Simulation summary

Calculations on LiBaP (#194) with r2SCAN yield a mean phonon thermal conductivity κph at a temperature of 300 K of 3.148 W m⁻¹ K⁻¹, a lattice thermal conductivity perpendicular to the c axis at room temperature of 3.322 W m⁻¹ K⁻¹, a c-axis lattice thermal conductivity at room temperature of 2.801 W m⁻¹ K⁻¹ and a directionally averaged lattice thermal conductivity at room temperature without isotope scattering of 3.178 W m⁻¹ K⁻¹. With r2SCAN, we obtain for Zn3TeS2 (#24) (biaxial ε∥ = +3%, (001) plane) a d_max from Zn to its first coordination shell of 2.663 angstrom and a (001) out-of-plane strain of -2.300 %. With r2SCAN, we obtain for Cs2KCo3Se6 (#12) a theoretical VBM–CBM gap of 1.03 eV. With OFR2, we obtain for W3Ru (#223) a density of electronic states g(E) within roughly 0.2 eV on either side of the Fermi level of 1.037 states/eV per atom. Calculations on Zr3S2Se2Te2 (#156) with r2SCAN+D3(BJ) yield a volume of 26.3 Å³/atom. Calculations on NiAu2F8 (#12) with r2SCAN+rVV10 (remark: doubtful) yield an electron effective mass m* of 0.94 mₑ. With HSE06+BSE, we obtain for ferroelectric LiNbO3 (R3c) (-1% biaxial strain in the (0001) plane) an exciton binding energy (lowest direct state) of 0.691 eV, an energy of the lowest optically active exciton of 4.605 eV and a real part of the complex refractive index at 589 nm with excitonic effects of 2.366. In the lab, unstrained LiNbO3 (R3c) shows a refractive index of 2.3 (single crystal, birefringent). With r2SCAN, we obtain for Nb2VAu9 (P-3m1) a net magnetic moment μ of 0.73 μB per atom. With LDA, we obtain for Ag3Ga (#221) a density of electronic states g(E) within roughly 0.2 eV on either side of the Fermi level of 0.299 states/eV per atom and an average vF of 11.66 10⁵ m/s. Calculations on BeO (P42/mnm) with r2SCAN+D3(BJ)-ATM yield a volume of 7.1 Å³/atom. As measured, BeO (P42/mnm) has a volume of 6.97 Å³/atom (diffraction). Calculations on Na2AgAsS4 (#82) with r2SCAN+D3(BJ) yield an orientationally averaged effective hole mass (harmonic average) of 1.194 mₑ. Calculations on ZnCd2C3N6 (#12) with r2SCAN yield a minimum optical phonon frequency ω_min at the Γ point (imaginary modes negative) of 84.98 cm-1, a ⟨ε∞⟩ of 4.267 and a long-wavelength refractive index n∞ averaged over polarisation directions of 2.066.